First-principles data

Crystal & Symmetry & Case & Method & Remark & Result & lab value \\
\hline
rock-salt TiC & Fm-3m & - & DFT (PBEsol) & - & Poisson's ratio (Hill) 0.212; longitudinal sound speed in the polycrystalline material 10.18 km s⁻¹; polycrystalline transverse sound velocity 6.155 km s⁻¹; Debye temperature derived from elastic moduli 943.4 K; Fermi velocity averaged over the Fermi surface 5.593 10⁵ m/s & Poisson's ratio = 0.19 (ceramic, 298 K, hot-pressed, pulse echo overlap), longitudinal speed of sound = 10.03 km/s (298 K), transverse speed of sound = 6.1 km/s (ceramic, 96% dense, pulse-echo ultrasonic), Debye temperature = 841 K \\
LiRu3C & Pm-3m & - & r2SCAN meta-GGA & - & Poisson's ratio (Hill) 0.307; longitudinal sound speed in the polycrystalline material 6.451 km s⁻¹; polycrystalline transverse sound velocity 3.401 km s⁻¹; Debye temperature derived from elastic moduli 485.4 K & - \\
Ga2La & Fd-3m, #227 & - & DFT (PBEsol) & - & Poisson's ratio (Hill) 0.249; longitudinal sound speed in the polycrystalline material 4.248 km s⁻¹; polycrystalline transverse sound velocity 2.455 km s⁻¹; Debye temperature derived from elastic moduli 294.4 K & - \\
rock-salt potassium chloride & - & - & vdW-DF2 & - & Poisson's ratio (Hill) 0.278; longitudinal sound speed in the polycrystalline material 4.459 km s⁻¹; polycrystalline transverse sound velocity 2.474 km s⁻¹; Debye temperature derived from elastic moduli 259.5 K & Poisson's ratio = 0.29 (rocksalt), longitudinal speed of sound = 3.92 km/s (298 K), transverse speed of sound = 2.17 km/s (from the shear modulus and density), Debye temperature = 233 K (from elastic constants at 0 K) \\
CsAsCl6 & F-43m, #216 & - & r2SCAN meta-GGA & - & Poisson's ratio (Hill) 0.328; longitudinal sound speed in the polycrystalline material 1.924 km s⁻¹; polycrystalline transverse sound velocity 0.973 km s⁻¹; Debye temperature derived from elastic moduli 100.2 K & - \\
Pb6Ir7Y4 & Im-3m, #229 & - & DFT (PBEsol) & - & Poisson's ratio (Hill) 0.281; longitudinal sound speed in the polycrystalline material 4.102 km s⁻¹; polycrystalline transverse sound velocity 2.263 km s⁻¹; Debye temperature derived from elastic moduli 276.0 K & - \\
SnP2 & Pa-3, #205 & - & r2SCAN meta-GGA & - & Poisson's ratio (Hill) 0.262; longitudinal sound speed in the polycrystalline material 5.348 km s⁻¹; polycrystalline transverse sound velocity 3.037 km s⁻¹; Debye temperature derived from elastic moduli 364.0 K & - \\
BaSrAgAs & F-43m & - & DFT (PBEsol) & - & Poisson's ratio (Hill) 0.246; longitudinal sound speed in the polycrystalline material 3.496 km s⁻¹; polycrystalline transverse sound velocity 2.029 km s⁻¹; Debye temperature derived from elastic moduli 218.3 K & - \\
Co5Zr & Cmmm, #65 & - & DFT (PBEsol) & - & Poisson's ratio (Hill) 0.305; longitudinal sound speed in the polycrystalline material 5.967 km s⁻¹; polycrystalline transverse sound velocity 3.158 km s⁻¹; Debye temperature derived from elastic moduli 460.9 K & - \\
SrCu3Si4O12 & Im-3 & - & r2SCAN meta-GGA & doubtful: two programs disagree under PBEsol & Poisson's ratio (Hill) 0.228; longitudinal sound speed in the polycrystalline material 9.501 km s⁻¹ & - \\
KBaAs & F-43m & on the lattice of KBaSb & HSE06 hybrid DFT & - & Poisson's ratio (Hill) 0.212; longitudinal sound speed in the polycrystalline material 2.725 km s⁻¹; polycrystalline transverse sound velocity 1.647 km s⁻¹; Debye temperature derived from elastic moduli 150.6 K & - \\
ZrTi3O & Pm-3m, #221 & - & vdW-DF2 & - & Poisson's ratio (Hill) 0.310; longitudinal sound speed in the polycrystalline material 6.256 km s⁻¹; polycrystalline transverse sound velocity 3.285 km s⁻¹; Debye temperature derived from elastic moduli 432.2 K & - \\
LaZn3O4 & Pm-3n & - & DFT (PBEsol) & - & Poisson's ratio (Hill) 0.353; longitudinal sound speed in the polycrystalline material 5.491 km s⁻¹; polycrystalline transverse sound velocity 2.615 km s⁻¹; Debye temperature derived from elastic moduli 378.5 K & - \\
ordered GaAs0.75P0.25 & P-43m, #215 & - & DFT (PBEsol) & - & Poisson's ratio (Hill) 0.242; empirically estimated Vickers hardness 6.891 GPa; longitudinal sound speed in the polycrystalline material 5.157 km s⁻¹; polycrystalline transverse sound velocity 3.007 km s⁻¹; Debye temperature derived from elastic moduli 354.5 K & - \\
Fe3As & P63/mmc, #194 & - & r2SCAN meta-GGA & - & Poisson's ratio (Hill) 0.349; longitudinal sound speed in the polycrystalline material 5.019 km s⁻¹; polycrystalline transverse sound velocity 2.419 km s⁻¹; Debye temperature derived from elastic moduli 347.7 K & - \\
murdochite-type MnMg6O8 & - & - & BEEF-vdW & - & Poisson's ratio (Hill) 0.203; longitudinal sound speed in the polycrystalline material 8.697 km s⁻¹; polycrystalline transverse sound velocity 5.306 km s⁻¹; Debye temperature derived from elastic moduli 805.9 K & - \\